| formula | symmetry | case | functional | remark | result | experiment |
|---|---|---|---|---|---|---|
| ordered Sn0.75Si0.25O2 | #71 | - | PET-OMAD-S (machine-learned potential) | - | cell volume per atom 11.1 A^3/atom | - |
| NaCl-type CaTe | - | -1% biaxial strain in the (111) plane | TPSS | - | strain-induced change in total energy 1.533 meV atom⁻¹; direction-averaged in-plane stress σ_ip (positive for tension) -0.689 GPa | - |
| CsCl-type AlRu | - | at 3 GPa | DFT (PBEsol) | - | cell volume per atom 13.0 A^3/atom | AlRu (Pm-3m) at ambient pressure: volume 13.39 Å³/atom (diffraction) |
| BeO4W | #216 | - | PET-OMat-S (machine-learned potential) | - | bulk modulus B 82 GPa | - |
| Cl2IK | #166 | - | PET-OMat-S (machine-learned potential) | - | elastic stiffness constant C11 10.16 GPa; elastic stiffness constant C12 13.01 GPa; elastic stiffness constant C13 4.52 GPa; elastic stiffness constant C33 2.71 GPa; elastic stiffness constant C44 3.28 GPa | - |
| B1 BaSe | - | - | DFT (PBEsol) | - | cell volume per atom 35.1 A^3/atom | volume 35.94 Å³/atom (diffraction) |
| CsCl-type MgY | - | - | r2SCAN meta-GGA | - | electronic DOS in a window of about ±0.2 eV centered on the Fermi energy 1.120 states/eV per atom; mean magnitude of the group velocity on the Fermi surface 3.435 10⁵ m/s | - |
| vacancy-ordered double perovskite Cl6Cs2Sn | - | at 6 GPa | HSE06@PBE | - | theoretical band gap 3.53 eV | Cl6Cs2Sn (vacancy-ordered double perovskite, Fm-3m) at ambient pressure: band gap 3.9 eV |
| tetragonal OPd | #131 | at 10 GPa | HSE06 hybrid DFT | - | theoretical band gap 0.95 eV | OPd (P42/mmc) at ambient pressure: band gap 1.0 eV |
| rock-salt CaSe | Fm-3m | -2% biaxial strain in the (001) plane | TASK | doubtful | average electron effective mass 0.39 mₑ | - |
| nickeline (AsNi) | - | -1% biaxial strain in the (11-20) plane | DFT-LDA | - | cell volume per atom 13.4 A^3/atom | unstrained AsNi (P63/mmc): volume 14.07 Å³/atom (diffraction) |
| KO2Y | #166 | - | DFT (PBEsol) | without LO-TO splitting | highest phonon wavenumber at q = 0 (without LO–TO splitting) 470 cm-1 | - |